Task: estimate the PET-OMAD-S (machine-learned potential) result for a sheet of InS (remark: without LO-TO splitting).
Answer: highest zone-center phonon frequency 288 cm⁻¹

Q: What does DFT (LDA) give for orthorhombic MoFe (Cmme) (under uniaxial strain of -1% in the [100] direction)?
A: The density of states within about 0.2 eV of the Fermi level is 0.782 states/eV per atom, the spin polarisation near the Fermi level is 2.89 % and the largest spin moment on one atom is 2.165 μB.

Task: estimate the AM05 result for tetragonal Pb₂HfRuO₆ (P4/mmm).
Answer: density of states within about 0.2 eV of the Fermi level 0.374 states/eV per atom, spin polarisation near the Fermi level -9.41 % and largest spin moment on one atom 1.076 μB

Task: estimate the DFT-PBE result for monoclinic ordered In₀.₂₅Ga₀.₇₅N (Cm) ((100) in-plane biaxial strain of +1%, no out-of-plane cell relaxation).
Answer: calculated smallest direct gap 0.775 eV
In the lab, In0.25Ga0.75N (alloy, wurtzite, P63mc) shows a band gap of 2.71 eV (film, spectroscopic ellipsometry).

Q: What does DFT-PBE give for monoclinic EuSrO₂ (P2/m) (under uniaxial strain of +1.2% in the [001] direction)?
A: The net magnetic moment is 1.7 μB per atom.

Q: What does MACE-MPA-0 (machine-learned potential) give for trigonal ZnPtSe₂ (P-3m1)?
A: The volume is 20 Å³ per atom.

Q: What does DFT-PBE give for ScNbO4 (P-4m2)?
A: The hole mass (harmonic mean over directions) is 1.431 m_e.

Task: estimate the SevenNet-0 (machine-learned potential) result for orthorhombic ordered Zr₀.₅Ti₀.₅O₂ (Pmmn).
Answer: volume 11 Å³ per atom

Task: estimate the DFT (r2SCAN) result for monoclinic Ga₂Al₂N₂AsP (P2) (+0.5% (001) biaxial strain).
Answer: energy relative to the unstrained cell 0.459 meV/atom and mean in-plane stress, positive in tension 0.929 GPa

Task: estimate the DFT (r2SCAN) result for monoclinic Hf₅NbC₆ (C2/m).
Answer: lattice constant a 5.638 Å, lattice constant b 9.769 Å, lattice constant c 5.640 Å, density 11.99 g/cm³, mean distance to the nearest neighbour 2.287 Å and β of the conventional cell 109.5 °

Q: What does SevenNet-l3i5 (machine-learned potential) give for hexagonal Sc₂CuSiN₄ (P-6m2)?
A: The lowest optical phonon at the zone centre (negative if imaginary) is 92.93 cm⁻¹.

Q: What does DFT (r2SCAN) give for SbTaAs2Cl2 (P-6m2)?
A: The density of states within about 0.2 eV of the Fermi level is 0.488 states/eV per atom.

Q: What does DFT-PBEsol give for hexagonal ScAl₃C₃ (P-6m2)?
A: The elastic constant C33 is 228.1 GPa, the elastic constant C44 is 2.60 GPa and the Poisson's ratio (Hill average) is 0.421.

Task: estimate the DFT (LDA) result for monoclinic ordered In₀.₈₇₅Ga₀.₁₂₅As (Pm) (-1.5% (001) biaxial strain).
Answer: volume 26 Å³ per atom

Q: What does HSE06@PBE give for a free-standing 2D crystal of TlF?
A: The ionization potential is 6.6 eV.

Q: What does DFT-PBEsol give for 8H-ZnS?
A: The lattice constant a is 3.788 Å, the lattice constant c is 24.77 Å, the density is 4.205 g/cm³ and the mean distance to the nearest neighbour is 2.320 Å.
In the lab, it shows a = 3.82, c = 24.96 Å (8H). In the lab, ZnS (α, P63mc) shows a density of 3.98 g/cm³ (300 K).

Task: estimate the PET-OMat-S (machine-learned potential) result for orthorhombic TiVO₄ (Pmn2₁).
Answer: volume 12 Å³ per atom

Task: estimate the DFT-PBEsol result for hexagonal-diamond Ge (P63/mmc) (+2.4% biaxial strain in the (0001) plane, other dimensions held).
Answer: lowest optical phonon at the zone centre (negative if imaginary) 52.02 cm⁻¹

Task: estimate the r2SCAN+SOC result for trigonal ZnZrCSe (P3m1).
Answer: volume 20 Å³ per atom

Q: What does DFT-PBE give for a free-standing 2D crystal of Ge₂SiP₃ (biaxially strained in plane by +4.5%)?
A: The energy relative to the unstrained cell is 36.47 meV/atom and the mean in-plane stress, positive in tension is 3.760 N/m.

Task: estimate the DFT (LDA) result for hexagonal MoNiP (P-62m) (at the lattice parameters of MnNiP).
Answer: density of states within about 0.2 eV of the Fermi level 0.701 states/eV per atom

Q: What does DFT-PBE give for monoclinic Ge₃N₂P₂ (Pm) (-2% (001) biaxial strain) (remark: doubtful)?
A: The energy relative to the unstrained cell is 8.101 meV/atom.

Task: estimate the SevenNet-0 (machine-learned potential) result for Hf3TiN4 (Pm-3m) (+1% biaxial strain in the (111) plane).
Answer: energy relative to the unstrained cell 2.041 meV/atom and mean in-plane stress, positive in tension 2.902 GPa

Task: estimate the DFT-PBE result for PtNi3Ge4 (Pm) (-1% biaxial strain in the (100) plane).
Answer: lattice constant a 5.526 Å, lattice constant b 3.529 Å, lattice constant c 5.916 Å, density 9.523 g/cm³, mean distance to the nearest neighbour 2.391 Å and shortest distance from Pt to its first shell of neighbours 2.454 Å